Computed values

crystal & space group & system & experimental value & functional & result \\
\hline
phi-In$_{2}$Ag & - & -4.5% biaxial strain in the (110) plane & unstrained In2Ag (I4/mcm): volume = 22.17 Å³/atom (diffraction) & TM & volume 20.7 Å³/atom \\
ScAgS2 & C2 & - & - & PBE0 & calculated band gap 2.62 eV \\
ZrSi7 & Fm-3m & - & - & HSE06 & formation energy 0.26 eV/atom \\
AuNiPdTi & I-4m2 & - & - & PBEsol & bulk modulus 200 GPa \\
VRh2Ir & Ama2 & - & - & vdW-DF3-opt2 & density of states within about 0.2 eV of the Fermi level 0.566 states/eV per atom \\
SnPAsO$_{6}$ & P312 & on the lattice of SnVAsO6 & - & HSE06 & lowest optical phonon at the zone centre (negative if imaginary) 101.8 cm⁻¹ \\
IrLaGe$_{2}$Si & I4mm & - & - & MACE-MPA-0 (machine-learned potential) & formation energy -0.75 eV/atom \\
CsCl-type MnNi & - & - & - & PBEsol+DMFT & largest lasting moment of a d shell in the paramagnet 3.636 μB; largest instantaneous moment of a d shell 3.768 μB \\